Simulation summary

trigonal Br2Mg2Se in #164
functional: r²SCAN+D3(BJ)
cell parameter a: 3.828 Å
length of lattice vector c: 9.390 Å
density ρ: 4.005 g/cm^3
mean NN distance: 2.674 Å

SrLaPTe in R3m
functional: r2SCAN meta-GGA
cell parameter a: 4.470 Å
length of lattice vector c: 22.50 Å
density ρ: 4.927 g/cm^3
mean NN distance: 3.106 Å
average bond length from Te to its 6 closest atoms: 3.328 Å

trigonal Ba2BrH3 in #164
functional: r2SCAN meta-GGA
cell parameter a: 4.457 Å
length of lattice vector c: 7.623 Å
density ρ: 4.528 g/cm^3
mean NN distance: 2.777 Å
observed: a = 4.449 Å (single crystal, single-crystal X-ray diffraction)

orthorhombic yttrium fluoroselenide in #62
functional: GGA-PBEsol
cell parameter a: 11.39 Å
lattice constant b: 4.052 Å
length of lattice vector c: 5.560 Å
density ρ: 4.836 g/cm^3
mean NN distance: 2.440 Å
observed: a = 9.912, b = 4.08, c = 6.314 Å (diffraction, on the paper's own axes)

tetragonal Ni5PSi in #123
functional: r2SCAN meta-GGA
cell parameter a: 3.562 Å
length of lattice vector c: 6.021 Å
density ρ: 7.664 g/cm^3
mean NN distance: 2.286 Å

MgSO4 in I-4
functional: HSE06 hybrid DFT
remark: doubtful: the cell may not be fully relaxed
cell parameter a: 5.251 Å

tetragonal Cu2InMg3 in #123, biaxially strained by -1.5% in the (001) plane
functional: r2SCAN meta-GGA
remark: doubtful: the k-mesh, or the interpolation on it, may be too coarse
cell parameter a: 3.052 Å
length of lattice vector c: 11.18 Å
largest In–ligand distance in the first coordination shell: 3.212 Å
lattice strain perpendicular to the (001) planes: 0.990 %

monoclinic Ga2Na2O2SSe in #6, biaxially strained by +1% in the (001) plane
functional: r2SCAN meta-GGA
cell parameter a: 5.704 Å
lattice constant b: 3.772 Å
length of lattice vector c: 7.188 Å
density ρ: 3.527 g/cm^3
mean NN distance: 2.102 Å
shortest Na–neighbor distance in the first coordination shell: 2.345 Å

monoclinic ordered In0.5Ga1.5Se2Te in #8
functional: HSE06 hybrid DFT
cell parameter a: 13.26 Å
lattice constant b: 4.062 Å
length of lattice vector c: 11.95 Å
density ρ: 5.075 g/cm^3
mean NN distance: 2.453 Å
lattice parameter β (conventional cell): 114.5 degrees

Y6AlGaSe4 in C2/m, +1% biaxial strain in the (001) plane
functional: r2SCAN meta-GGA
cell parameter a: 7.154 Å
lattice constant b: 12.89 Å
length of lattice vector c: 7.043 Å
density ρ: 5.204 g/cm^3
mean NN distance: 2.911 Å
shortest Al–neighbor distance in the first coordination shell: 2.940 Å

trigonal Al2CaLaSi2 in #164
functional: r2SCAN meta-GGA
cell parameter a: 4.204 Å
length of lattice vector c: 8.910 Å
density ρ: 3.520 g/cm^3
mean NN distance: 2.708 Å

monoclinic ordered In0.5Ga0.25Al0.25Se in #5
functional: r2SCAN meta-GGA
cell parameter a: 9.880 Å
lattice constant b: 8.676 Å
length of lattice vector c: 7.195 Å
density ρ: 4.751 g/cm^3
mean NN distance: 2.599 Å
lattice parameter β (conventional cell): 133.3 degrees

cubic Hf3MgN4 in #221
functional: r2SCAN meta-GGA
cell parameter a: 4.485 Å
density ρ: 11.33 g/cm^3
mean NN distance: 2.243 Å

CrTiHfN3 in Imm2
functional: r2SCAN meta-GGA
cell parameter a: 3.062 Å
lattice constant b: 4.367 Å
length of lattice vector c: 9.131 Å
density ρ: 8.714 g/cm^3
mean NN distance: 2.116 Å
average bond length from Ti to its 6 closest atoms: 2.165 Å

cubic ordered Rb0.5K0.5Br in #225
functional: r2SCAN meta-GGA
cell parameter a: 8.116 Å
density ρ: 3.533 g/cm^3
mean NN distance: 3.514 Å

Na2O in Fm-3m
functional: GGA-PBEsol
cell parameter a: 5.540 Å
density ρ: 2.421 g/cm^3
mean NN distance: 2.399 Å
average bond length from Na to its 4 closest atoms: 2.399 Å
observed: a = 5.56 Å (fcc, 298 K), density = 2.39 g/cm³ (298 K)

Mg2SeTe in R-3m, -2.4% biaxial strain in the (0001) plane
functional: r2SCAN meta-GGA
cell parameter a: 3.940 Å
length of lattice vector c: 20.06 Å
density ρ: 4.715 g/cm^3
mean NN distance: 2.791 Å
shortest Mg–neighbor distance in the first coordination shell: 2.757 Å
largest Mg–ligand distance in the first coordination shell: 2.892 Å

hexagonal La2O3 in P-3m1
functional: r2SCAN meta-GGA
cell parameter a: 3.935 Å
length of lattice vector c: 6.126 Å
density ρ: 6.585 g/cm^3
mean NN distance: 2.438 Å
average bond length from La to its 7 closest atoms: 2.533 Å
observed: a = 3.937, c = 6.13 Å (hexagonal), density = 6.51 g/cm³ (approximate)

MnFe2Co3 in P4/mmm, -2.4% biaxial strain in the (110) plane
functional: r2SCAN meta-GGA
cell parameter a: 2.827 Å
length of lattice vector c: 8.350 Å
density ρ: 8.552 g/cm^3
mean NN distance: 2.388 Å
shortest Co–neighbor distance in the first coordination shell: 2.370 Å
largest Co–ligand distance in the first coordination shell: 2.906 Å

cubic gold(I) sulfide in #224, uniaxially strained by +1.6% along [111]
functional: HSE06 hybrid DFT
cell parameter a: 5.307 Å
density ρ: 9.471 g/cm^3
mean NN distance: 2.298 Å
shortest S–neighbor distance in the first coordination shell: 2.297 Å
largest S–ligand distance in the first coordination shell: 2.301 Å
avg. transverse strain ε_T: -0.734 %
observed: unstrained Au2S (Pn-3m): a = 5.021 Å (diffraction); unstrained Au2S (cubic, Pn-3m): density = 11 g/cm³ (298 K)

tetragonal AsGeV in #107
functional: r2SCAN meta-GGA
cell parameter a: 3.274 Å
length of lattice vector c: 8.212 Å
density ρ: 7.487 g/cm^3
mean NN distance: 2.597 Å

monoclinic AsPTe3 in #8
functional: r²SCAN+D3(BJ)
cell parameter a: 14.51 Å
lattice constant b: 3.939 Å
length of lattice vector c: 9.914 Å
density ρ: 5.741 g/cm^3
mean NN distance: 2.634 Å
lattice parameter β (conventional cell): 93.91 degrees

tetragonal Au3Hf2Pd in #99
functional: r2SCAN meta-GGA
cell parameter a: 3.523 Å
length of lattice vector c: 8.667 Å
density ρ: 16.28 g/cm^3
mean NN distance: 2.847 Å

tetragonal BMgN2Na in #119
functional: r2SCAN meta-GGA
cell parameter a: 4.081 Å
length of lattice vector c: 8.852 Å
density ρ: 1.940 g/cm^3
mean NN distance: 1.692 Å
average bond length from Mg to its 4 closest atoms: 2.220 Å